Calculated properties

GaAlIn₂Sc₂N₆ (Pmm2), 2 + 2 superlattice; PET-MAD-S 1.6+D3(BJ) (machine-learned potential); volume: 11 Å³ per atom
BiSbSe₂Te, atomically thin sheet, two layers, parallel, Se over Bi; rVV10; theoretical band gap: 0.6 eV
Ni₂PtPdCo₂ (P3m1), 1 + 1 superlattice; PW91; net moment: 0.9 μB per atom
InY₂ (P6₃/mmc); DFT (PBE); volume: 28 Å³ per atom [experiment: volume 28.26 Å³/atom (diffraction)]
Zn₂Mg₂S₂SeTe (Pm), 1 + 1 superlattice; PET-MAD-S 1.6 (machine-learned potential); shear modulus (Hill average): 22.76 GPa; Young's modulus (Hill average): 59.96 GPa; highest zone-centre vibration of the computed cell: 360.9 cm⁻¹; Poisson's ratio (Hill average): 0.317; longitudinal speed of sound in a polycrystal: 4.691 km/s; transverse speed of sound in a polycrystal: 2.429 km/s
ZrAsBr, atomically thin sheet, two layers, parallel, As over As; DFT-LDA; binding energy of the two layers: 0.213 J/m²
MoWSeSTe₂ (P3m1), 1 + 1 superlattice; PBE+D3(BJ); density: 8.476 g/cm³; mean distance to the nearest neighbour: 2.560 Å; lattice constant a: 3.353 Å; lattice constant c: 13.00 Å; mean distance from Se to its 3 nearest neighbours: 2.539 Å; mean distance from S to its 3 nearest neighbours: 2.426 Å
PbSb₂Te₄, atomically thin sheet; HSEsol; electron affinity: 4.4 eV